Simulation summary

Crystal	Symmetry	System	Functional	Remark	Result	measured
Sr2MnCl6	#14	-	r²SCAN+U+rVV10	-	bulk modulus 31 GPa	-
SrCo12O19	#194	-	r2SCAN	-	volume 9.3 Å³/atom	-
Ba3InN	#12	-	r²SCANh	the magnetic order is undecided	largest atomic moment 0.59 μB; magnetisation 0.00 T; lead of parallel spins over the best other order -67 meV per magnetic atom	-
CdAsP	#33	carriers: holes	HSE06	-	hole mass in HSE06, in the lightest direction 0.53 mₑ; hole mass in HSE06, in the heaviest direction 1.03 mₑ; assured density-of-states mass of the holes in HSE06 0.93 mₑ; complexity factor of the holes in HSE06 7.2; assured complexity factor of the holes in HSE06 1.3; least vertical distance from the holes' band to the next, near its edge, in HSE06 0.04 eV	-
CdIn2SnP4	#121	-	r2SCAN	-	net moment 0.00 μB/atom	-
NaMo3Se3	P63/m	-	r²SCAN+rVV10	-	energy of formation -0.74 eV/atom	-
CrB2	R-3m	-	r2SCAN	the magnetic order is undecided	largest atomic moment 0.27 μB; magnetisation 0.00 T; size of the spin polarisation at Fermi level 0.00 %; lead of parallel spins over the best other order -1 meV per magnetic atom	CrB2 (hexagonal C32 (AlB2-type), P6/mmm): ordered moment 0.5 μB (single crystal, for Cr, neutron scattering)
Cu2ZnSiSe3S	#8	-	r²SCAN+rVV10	-	density 5.08 g/cm³; energy above competing phases 9 meV/atom; cohesive energy 3.76 eV/atom	-
PuNi2Ga	#194	-	r²SCAN+rVV10	-	shear modulus 44 GPa; Young's modulus 116 GPa	-
Ba5Ge2N6	#15	As incorporated on the Ge sublattice	r²SCAN, against HSE06's band edges	-	defect's donor level, below the conduction-band bottom 0.10 eV; defect's acceptor level, above the valence-band top 2.16 eV; defect's deepest level, from the nearer band edge 0.10 eV	-
Li4Cu3Mn3Sn2O16	#8	neutral O vacancy, O-rich conditions	r2SCAN	-	defect formation energy 1.63 eV	-
Sr3Ta4O12F2	#166	-	HSE06	-	net moment 0.00 μB/atom	-
BaDyCuTe3	#63	-	r2SCAN	4f moments left out	net moment 0.00 μB/atom	-
GaO (gallium(II) oxide)	#44	-	r²SCAN+rVV10	-	bulk modulus 67 GPa	-
Ba5Nb4O15	#164	-	HSE06	-	calculated band gap 4.12 eV	band gap 3.59 eV (powder, UV-vis diffuse reflectance)
Zr5TiN6	C2/m	neutral N vacancy	r2SCAN	-	change of the net moment by a vacancy 0.00 μB	-
Hg(NO3)I (mercury(II) iodide nitrate)	#62	-	the RPA on parting layers (on PBEsol's orbitals, with r²SCAN+D4's spacing and relaxation)	-	exfoliation energy by the RPA 11.2 meV/Å²	-
SnGeTe2	#6	Ag incorporated on the Sn sublattice	a hydrogen-like model (on r²SCAN+rVV10's band mass)	a hydrogen-like estimate	defect's acceptor level, above the valence-band top 0.00 eV; defect's deepest level, from the nearer band edge 0.00 eV	-
KGd(CO3)2	Pmc21	(010) surface	r2SCAN	-	surface energy 0.54 J/m2	-
ZrSbH(11-22) surface	#187	-	r2SCAN	-	surface energy 1.26 J/m2	-
SmTl3(1 1 1) surface	#221	-	r2SCAN	on (111), O next to Sm, H to Sm and Tl	barrier to splitting adsorbed H2O in r2SCAN 0.92 eV; barrier to splitting gaseous H2O in r2SCAN 0.13 eV; energy of H2O's fragments side by side in r2SCAN -0.75 eV; transition-state energy for splitting H2O in r2SCAN 0.128 eV	-
Hg3O(AsO4)	#14	-	r2SCAN	no self-trapped carrier was found	electron self-trapping energy 0.00 eV; self-trapping energy of an electron on a metal or metalloid 0.00 eV	-
La7In3	#65	-	r²SCAN+rVV10	-	mean surface energy of the equilibrium shape 0.90 J/m²; flatness of the equilibrium shape 1.098; elongation of the equilibrium shape 1.05; sphericity of the equilibrium shape 0.93; formation energy of a 5 nm particle -0.185 eV per atom	-
Sr3Al2N4	#52	H in an interstitial position	r²SCAN+rVV10, against HSE06's band edges	-	formation energy of interstitial H⁺ at the valence-band top -0.98 eV	-